First-principles data

[PET-OMAD-S (machine-learned potential)] ScZn₂Se₃F [P6̄m2]: mean atomic volume = 17 Å³ per atom
[r2SCAN] AuLiTe₄ [P2/c]: mean atomic volume = 30 Å³ per atom
[PBE] AlTaO₄ [R3̄m]: mean atomic volume = 10 Å³ per atom; vs experimental value: AlTaO4 (C2/m): volume = 11.73 Å³/atom (diffraction)
[PBEsol] cuprite Cu₂O: mean atomic volume = 13 Å³ per atom; vs experimental value: volume = 12.97 Å³/atom (diffraction)
[PBE] CdHgTe₂ [R3m]: mean atomic volume = 37 Å³ per atom
[PBEsol] Cd₅S₄Se [Imm2]: mean atomic volume = 25 Å³ per atom
[SevenNet-l3i5 (machine-learned potential)] stannite Cu₂HgSnSe₄, +3% uniaxial strain along [001]: mean atomic volume = 26 Å³ per atom; vs experimental value: unstrained Cu2HgSnSe4 (I-42m): volume = 24.25 Å³/atom (diffraction)
[MACE-MPA-0 (machine-learned potential)] TaTi₃Si₂Ge₂ [Pmmm]: mean atomic volume = 16 Å³ per atom
[PBEsol] Mg₁₀ZnPb [P6̄2m], +1.5% biaxial strain in the (0001) plane: mean atomic volume = 22 Å³ per atom
[PET-OMat-S (machine-learned potential)] Ge₃Sn₃Si₂ [Cm], at 3 GPa: mean atomic volume = 27 Å³ per atom
[PBE+D3(BJ)] TaReS₄ [P6̄m2]: mean atomic volume = 18 Å³ per atom
[PBEsol] Ti₂NbWCo₈ [Pmm2], +1% biaxial strain in the (010) plane: mean atomic volume = 12 Å³ per atom
[PBEsol] TaVMoO₈ [Cm], -2% uniaxial strain along [001]: mean atomic volume = 13 Å³ per atom
[PET-MAD-S 1.6 (machine-learned potential)] Hg₂SSe [P6₃mc]: mean atomic volume = 28 Å³ per atom
[PBE] WMoN2 [P63/mmc]: mean atomic volume = 10 Å³ per atom
[GFN1-xTB (tight binding)] Pt [Fm3̄m]: mean atomic volume = 17 Å³ per atom; vs experimental value: volume = 15.08 Å³/atom (diffraction)
[PET-MAD-S 1.6 (machine-learned potential)] NbW₆ [Fmmm]: mean atomic volume = 16 Å³ per atom
[optB86b-vdW] InS [Fm-3m]: mean atomic volume = 22 Å³ per atom; vs experimental value: InS (Pnnm): volume = 23.29 Å³/atom (diffraction)
[PBE+D3(BJ)] epsilon-InSe, +2% biaxial strain in the (0001) plane: mean atomic volume = 30 Å³ per atom
[PBEsol] SbO₂ [P4₂/mnm]: mean atomic volume = 13 Å³ per atom; vs experimental value: SbO2 (Pna21): volume = 12.83 Å³/atom (diffraction)
[PET-MAD-S 1.6 (machine-learned potential)] B₁₂GeC₂ [Cm], -1.2% uniaxial strain along [001]: mean atomic volume = 8 Å³ per atom
[r2SCAN] ZrMoCN [P3m1], +1.5% uniaxial strain along [0001]: mean atomic volume = 12 Å³ per atom
[SevenNet-0 (machine-learned potential)] B-Nb₂O₅ [C2/c], -1% uniaxial strain along [100]: mean atomic volume = 13 Å³ per atom; vs experimental value: unstrained Nb2O5 (C2/c): volume = 11.91 Å³/atom (diffraction)
[PBEsol] PdNiSi₂ [P2₁/m], -0.5% biaxial strain in the (001) plane: mean atomic volume = 13 Å³ per atom